rVV10 predicts that AlCu [#166] (+2.4% uniaxial deformation along [0001]) has a N(E) within ~0.2 eV of E$_F$ of 0.310 states/eV per atom, an average band velocity magnitude at E$_F$ of 9.521 10⁵ m/s and a total energy per atom referenced to zero strain of 5.090 meV per atom.

PBE predicts that SnGe$_6$Pb [#156] has a N(E) within ~0.2 eV of E$_F$ of 0.140 states/eV per atom.

BLYP predicts that Ni2Ge [P63/mmc] (+2% biaxial strain in the (0001) plane, other dimensions held) has a N(E) within ~0.2 eV of E$_F$ of 0.711 states/eV per atom, a total energy per atom referenced to zero strain of 10.84 meV per atom and an average of the two in-plane principal stresses (tension taken as positive) of 6.517 GPa.

PBEsol predicts that MnP-type platinum silicide ([100] axis strained by +1.5%, remaining dimensions unchanged) has a N(E) within ~0.2 eV of E$_F$ of 0.239 states/eV per atom, a total energy per atom referenced to zero strain of 3.051 meV per atom and a uniaxial stress σ (positive in tension) of 4.227 GPa.

PBEsol predicts that Pt$_2$ZrGeN$_4$ [#8] has a N(E) within ~0.2 eV of E$_F$ of 0.477 states/eV per atom.

PBE predicts that PdNi$_3$Si$_4$ [#6] has a N(E) within ~0.2 eV of E$_F$ of 0.277 states/eV per atom.

WC gives FePdSi$_4$ [#166] (-2.25% (0001) biaxial strain) a N(E) within ~0.2 eV of E$_F$ of 0.306 states/eV per atom.

PBEsol gives TaVS$_5$ [#107] (at p = 4 GPa) a N(E) within ~0.2 eV of E$_F$ of 0.530 states/eV per atom.

rev-vdW-DF2 gives GeSiCSn [#160] a N(E) within ~0.2 eV of E$_F$ of 0.380 states/eV per atom and an average band velocity magnitude at E$_F$ of 7.986 10⁵ m/s.

rev-vdW-DF2 predicts that GaAlB$_2$Sb$_4$ [#25] (remark: doubtful) has a N(E) within ~0.2 eV of E$_F$ of 0.387 states/eV per atom.

PBEsol predicts that CoPt3Si4 [Pm] has a N(E) within ~0.2 eV of E$_F$ of 0.263 states/eV per atom.

PBEsol gives cubic SRO a N(E) within ~0.2 eV of E$_F$ of 0.612 states/eV per atom, a spin polarization P close to the Fermi level of 10.61 % and a largest local magnetic moment (spin contribution) of 0.924 μB. In the lab, SrRuO3 (Pnma) shows an ordered moment of 1.4 μB (for Ru, at a low temperature, by neutron diffraction, on a powder).

PBE predicts that Mn6PtNiN2 [P4/mmm] has a N(E) within ~0.2 eV of E$_F$ of 1.309 states/eV per atom.

r2SCAN predicts that IrCoAl$_2$ [#225] has a N(E) within ~0.2 eV of E$_F$ of 0.357 states/eV per atom and an average band velocity magnitude at E$_F$ of 3.524 10⁵ m/s.

PBEsol gives HfZrTi$_2$Si$_4$ [#6] (+0.75% (010) biaxial strain) a N(E) within ~0.2 eV of E$_F$ of 0.297 states/eV per atom, a total energy per atom referenced to zero strain of 1.439 meV per atom and an average of the two in-plane principal stresses (tension taken as positive) of 2.091 GPa.

PBE predicts that MgGa$_2$As$_2$ [#166] has a N(E) within ~0.2 eV of E$_F$ of 0.095 states/eV per atom, a VRH shear modulus G of 31.92 GPa, a modulus of elasticity (Hill average) of 80.47 GPa, an elastic stiffness coefficient c$_{11}$ of 106.5 GPa, an elastic stiffness coefficient c$_{12}$ of 32.57 GPa and an elastic stiffness coefficient c$_{13}$ of 29.65 GPa.

LAK predicts that In4N3As [Amm2] has a N(E) within ~0.2 eV of E$_F$ of 0.104 states/eV per atom.

PBEsol predicts that nickel monoaluminide [#187] (same cell size and shape as AgAl) has a N(E) within ~0.2 eV of E$_F$ of 0.643 states/eV per atom, an average band velocity magnitude at E$_F$ of 4.353 10⁵ m/s and a largest local magnetic moment (spin contribution) of 0.000 μB.

rSCAN gives GeSi2C2Sn [Cm] a N(E) within ~0.2 eV of E$_F$ of 0.055 states/eV per atom.

SCAN predicts that titanium(III) oxyfluoride [#166] (-1% (0001) biaxial strain) has a N(E) within ~0.2 eV of E$_F$ of 0.637 states/eV per atom, a spin polarization P close to the Fermi level of 100 % and a largest local magnetic moment (spin contribution) of 0.955 μB.

PBEsol gives Nb$_2$MoN$_3$ [#164] a N(E) within ~0.2 eV of E$_F$ of 0.531 states/eV per atom.

LDA (VWN) gives diplatinum silicide [#189] (+1.2% uniaxial deformation along [0001]) a N(E) within ~0.2 eV of E$_F$ of 0.211 states/eV per atom.

rSCAN predicts that hexagonal close-packed rhenium (at p = 10 GPa) has a N(E) within ~0.2 eV of E$_F$ of 0.787 states/eV per atom and an average band velocity magnitude at E$_F$ of 5.881 10⁵ m/s.

PBEsol gives CaCd$_2$ [#139] a N(E) within ~0.2 eV of E$_F$ of 0.421 states/eV per atom.